Computed values

formula, space group, case, method, remark, result, expt.
Y3ZnIn2, P4/mmm, (110) surface, PBEsol, -, work function 3.66 eV, -
TiHf2N3, P-3m1, -, r2SCAN, -, calculated band gap 0.00 eV, -
Pb2Cs2O3, I213, -, derived from G₀W₀@HSE06, -, widening of HSE06's gap by G0W0 0.91 eV, -
VCdAgO4, Cmcm, -, the RPA on formation and cohesion (on r²SCAN's orbitals), -, formation energy by the RPA -1.65 eV per atom, -
CsSbSe2, P21/c, -, HSE06, -, calculated band gap 1.92 eV, -
SnCuDy, P63mc, -, r2SCAN, 4f levels left out, calculated band gap 0.00 eV, -
scheelite-type strontium tungstate, -, (101) surface plane, r2SCAN, -, surface energy 0.66 J/m2, -
W3V, Fm-3m, -, r²SCAN with the coupling to phonons, -, Sommerfeld coefficient γ in r2SCAN 4.25 mJ/(mol K²), -
Co2FeAl, Fm-3m, -, r2SCAN, -, largest atomic moment 2.93 μB; magnetisation 1.29 T; size of the spin polarisation at Fermi level 64 %, "saturation magnetisation = 1.23 T (bulk); CoFe0.5Al0.5 (Pm-3m): ordered moment = 2.68 μB (film, 10 nm, for Fe, 300 K, XMCD sum rules)"
Ba10GdY4Cu15O35, Pmmm, -, r2SCAN, -, largest atomic moment 6.88 μB; magnetisation 0.00 T; size of the spin polarisation at Fermi level 0.00 %; lead of parallel spins over the best other order -246 meV per magnetic atom, -
α-SrSiO3, C2/c, -, G0W0 with the Bethe-Salpeter equation (from r²SCAN), -, calculated optical gap by G0W0 and the Bethe-Salpeter equation 6.98 eV; energy of the lowest direct exciton by G0W0 and the Bethe-Salpeter equation 7.04 eV; calculated binding energy of the exciton that the optical gap counts 0.85 eV, -
lead sesquioxide, P21/c, (10-1) surface plane, r2SCAN, -, surface energy 0.54 J/m2, -